First-principles data

When In0.5Al0.5P (zincblende random alloy, F-43m) is measured, the smallest direct gap is 2.6 eV (film, low-temperature optical absorption). r²SCANh predicts that InAlP2 (space group Cm) has a theoretical least direct gap of 2.64 eV, a density of 3.71 g/cm³ and an energy above competing phases of 7 meV/atom.

r²SCAN+D4 predicts that (PH3S)(PH3Se) (space group P2_1) has a density of 1.95 g/cm³ and an energy above competing phases of 48 meV/atom.